Simulation summary

| crystal | space group | system | experiment | method | remark | result |
|---|---|---|---|---|---|---|
| ordered Sn0.125Si0.875C | R3m | - | - | GFN1-xTB (tight binding) | - | calculated band gap 1.77 eV |
| K2CdSnI6 | R3 | - | - | PET-OMAD-S (machine-learned potential) | - | volume 40.9 Å³/atom |
| C10H6O6 | C2/c | pressure: 6 GPa | C10H6O6 (C2/c) at ambient pressure: volume = 10.47 Å³/atom (296 K, diffraction) | PET-OMAD-S+D3(BJ) (machine-learned potential) | - | volume 7.9 Å³/atom |
| VGaF3 | Pm-3m | (001)-plane biaxial strain: -1% | - | HSE | - | calculated band gap 1.76 eV |
| Ga6PAs5 | R3 | - | - | GFN1-xTB (tight binding) | - | lowest optical phonon at the zone centre (negative if imaginary) 50.20 cm⁻¹ |
| PdLi8 | I4/mmm | - | - | DFT-LDA | - | calculated band gap 0.00 eV |
| Ba2NiAl | R3m | fixed Ba2PtAl cell | - | HISS | - | density of states within about 0.2 eV of the Fermi level 0.939 states/eV per atom; mean Fermi velocity 3.242 10⁵ m/s |
| NiB2SiO6 | R-3 | - | - | GAM | - | formation energy -1.76 eV/atom |
| La2Pd4In3Si | P-4m2 | - | - | r²SCAN | - | calculated band gap 0.00 eV |
| C2As2F12N2Te4 | P21/c | pressure: 8 GPa | - | HSE06+D3(BJ) | doubtful: the cell isn't fully relaxed; without LO-TO splitting | highest zone-center phonon 2461 cm-1 |
| CFN | Imm2 | pressure: 3 GPa | - | r2SCAN+D3(BJ) | - | volume 12.9 Å³/atom |
| Mn2CoInN | P4/mmm | - | - | GGA-PBEsol | - | magnetic moment 0.67 μB/atom |
| manganese monogermanide | P213 | +3% strain along the [001] axis, no transverse cell relaxation | unstrained MnGe (B20, P213): saturation moment per atom = 0.95 μB (in a saturating field, 5 K, approximate; field-induced technical saturation above about 13 T, helimagnet, magnetization curves) | r²SCAN | - | magnetic moment 1.17 μB/atom |
| hexagonal tungsten silicide | - | - | - | M06-2X | - | calculated smallest direct gap 3.320 eV; median energy of the optical transitions 6.561 eV |
| Ba4Pd4Li3CuZn4 | R3m | - | - | GGA-PBEsol | - | lowest optical phonon at the zone centre (negative if imaginary) 44.55 cm⁻¹ |
| C8H6S2 | P21/c | uniaxially strained by +1.5% along [001] | - | DD-r2SCANH | - | calculated band gap 4.72 eV |
| MoAl5 | P6322 | - | - | OFR2 | doubtful: it includes the strain energy of another functional's geometry | formation energy -0.25 eV/atom |
| LaFeC2 | Cc | - | - | PET-OMat-S (machine-learned potential) | - | formation energy -0.22 eV/atom |
| FeRu4In5 | P4/mmm | pressure: 10 GPa | - | GGA-PBEsol | - | change in volume -5.155 % |
| RbTaBr6 | R-3m | on the lattice of RbTaCl6 | - | DFT-LDA | - | hole mass (harmonic mean over directions) 1.162 m_e |
| CdZn5STe3Se2 | Pm | - | - | PET-OMat-S (machine-learned potential) | without LO-TO splitting | highest zone-center phonon 263 cm-1 |
| TaCoPtAl | F-43m | - | - | EAM (force field) | - | elastic constant C11 106.6 GPa; elastic constant C12 138.4 GPa; elastic constant C44 47.01 GPa |
| PdCd2 | C2/m | - | - | r²SCAN | - | density of states within about 0.2 eV of the Fermi level 0.343 states/eV per atom |
| C6N6O3 | P21 | - | - | rVV10 | - | electron effective mass 2.50 m_e |